Calculated properties

## MgCAg3 [Pm-3m]
r2SCAN results
D(E) averaged from about 0.2 eV below to about 0.2 eV above E_F: 0.153 states/eV per atom

## Ti4CdAlC2 [P-6m2]
PBEsol results
unit-cell parameter a: 3.050 Å
c-axis lattice parameter: 14.00 Å
density: 5.225 g/cc
average distance from each atom to its closest neighbor: 2.306 Å
shortest Cd–neighbor distance in the first coordination shell: 3.033 Å
distance from cadmium to the furthest atom in its first coordination sphere: 3.050 Å

## Ba2LaRuO6 [R-3]
HSE06@PBE results
maximum spin magnetic moment on a single atom: 1.997 μ_B
experiment: Ba2LaRuO6 (P-1): ordered moment 1.96 μB (powder, for Ru, neutron diffraction)

## CoNi2GeSi2 [Pm], +3% biaxial strain in the (001) plane
PBEsol results
volume: 11.9 Å^3/atom

## rock salt scandium monosulphide [Fm-3m], +1% biaxial strain in the (001) plane
WC results
remark: without LO-TO splitting
top zone-centre optical mode: 328 1/cm

## Ba3SrO4 [Pm-3m], +0.75% shear strain between [110] and [001]
RPBE results
calculated bandgap: 2.47 eV

## Pt2HgTe3 [P-3m1], -3% biaxial strain in the (0001) plane
PBEsol results
calculated bandgap: 0.00 eV

## YNdO3 [P3m1], at 2 GPa
PBE results
volume: 14.3 Å^3/atom

## bct carbon [I4/mmm]
LDA results
elastic stiffness coefficient c33: 1265 GPa
elastic stiffness coefficient c44: 467.8 GPa
polycrystalline Poisson's ratio ν (Hill average): 0.125
H_V (empirical estimate): 65.69 GPa
longitudinal sound velocity v_l (polycrystalline): 17.20 km s⁻¹
speed of sound (shear waves, polycrystal): 11.27 km s⁻¹
experiment: C (Fd-3m): transverse speed of sound 12.35 km/s (295 K, Voigt-Reuss-Hill average of measured elastic constants); C (diamond, Fd-3m): Poisson's ratio 0.07 (298 K), Vickers hardness 7000 kgf/mm², longitudinal speed of sound 18.21 km/s (derived from measured elastic constants)

## CaRh2 [Fd-3m], at 10 GPa
PET-OMat-S (machine-learned potential) results
remark: without LO-TO splitting
top zone-centre optical mode: 297 1/cm

## ordered W0.6Mo0.4N [P-6m2], +0.8% uniaxial strain along [11-20]
PBEsol results
D(E) averaged from about 0.2 eV below to about 0.2 eV above E_F: 0.556 states/eV per atom
strain-induced change in total energy: 1.090 meV atom⁻¹
uniaxial tensile stress (negative in compression): 4.197 GPa

## NbMoN2 [P-3m1], -0.8% biaxial strain in the (0001) plane
PBE results
unit-cell parameter a: 2.873 Å
c-axis lattice parameter: 5.789 Å
density: 8.706 g/cc
average distance from each atom to its closest neighbor: 2.192 Å
shortest Mo–neighbor distance in the first coordination shell: 2.183 Å
distance from molybdenum to the furthest atom in its first coordination sphere: 2.183 Å